Computed values

formula; space group; system; observed; theory; remark; result
AlGaS3; #148; -; -; PET-MAD-S 1.6 (machine-learned potential); -; average volume per atom 17.7 Å³/atom
Sn5Si7; Cm; -; -; DFT (PBEsol); -; "density of electronic states g(E) within roughly 0.4 eV on either side of the Fermi level 0.099 states/eV per atom; VRH shear modulus G 38.47 GPa; Young's modulus (Voigt–Reuss–Hill average) 96.28 GPa; polycrystalline Poisson's ratio ν (Hill average) 0.251; estimated Vickers hardness (empirical correlation) 5.808 GPa"
HfZrO4 (HZO); #59; (100)-oriented surface, film thickness 7.1 Å; -; DFT (PBE); -; computed lowest direct bandgap 3.595 eV
WC-type molybdenum mononitride; #187; (11-20)-oriented surface, film thickness 10.1 Å; MoN (phase not stated): work function = 5.33 eV (capacitor top electrode material); DFT (PBE); -; work function 4.30 eV
In2SeTe; #186; sheet, thickness of 3 layers; -; r2SCAN+D3(BJ); doubtful; ionization potential 5.07 eV
PdNiAg2; Pmmm; (110) surface, 9.1 Å film; -; DFT (PBE); -; surface formation energy 0.98 J/m2
α-chromium; -; (110)-oriented surface, film thickness 10.0 Å; bulk Cr (Im-3m): band gap = 0 eV (a metal, no gap); DFT (PBE); doubtful; computed E_gap 0.00 eV
BrIPb; #160; sheet, thickness of 2 layers; -; rev-vdW-DF2; -; cleaving energy 0.19 J/m2
RuIr; P4/mmm; (110) surface, 5.7 Å film; -; r2SCAN meta-GGA; -; computed E_gap 0.00 eV
Cd5SeTe4; #160; (11-20)-oriented surface, film thickness 9.2 Å; -; DFT (PBE); -; electron affinity (EA) 4.05 eV
fct iron platinum; -; (110)-oriented surface, film thickness 5.7 Å; -; WC; doubtful: it includes the strain energy of another functional's geometry; surface formation energy 2.67 J/m2
WMoSe4; P-6m2; Bi substituting for Mo, 1 in 4; -; PBE+D3(BJ); -; "lattice constant a 3.368 Å; length of lattice vector c 12.65 Å; average bond length at the dopant site (6 nearest neighbors) 2.760 Å; volumetric strain based on volume per atom 4.794 %"
GeNiPd; #31; (100)-oriented surface, film thickness 5.8 Å; -; r2SCAN meta-GGA; -; work function 4.70 eV
Al8As5P3; #6; neutral vacant As site (site 2 of 5), 32 atoms per supercell; -; r2SCAN meta-GGA; -; "average nearest-neighbor outward relaxation at the defect site -0.173 Å; maximum change in position of a host atom 0.331 Å"
PtSTe; #156; (11-20)-oriented surface, film thickness 5.8 Å; -; DFT (PBE); -; "average nearest-neighbour interatomic distance 2.455 Å; separation of the film's two opposite outermost atomic planes 3.673 Å; minimum nearest-neighbour distance 2.328 Å"
CsCl-type BeCo; -; neutral Co-on-Be antisite, 32 atoms per supercell; -; DFT (PBE); -; "total spin moment m_s of the cell 8.003 μ_B; max. atomic spin moment m_s 1.777 μ_B"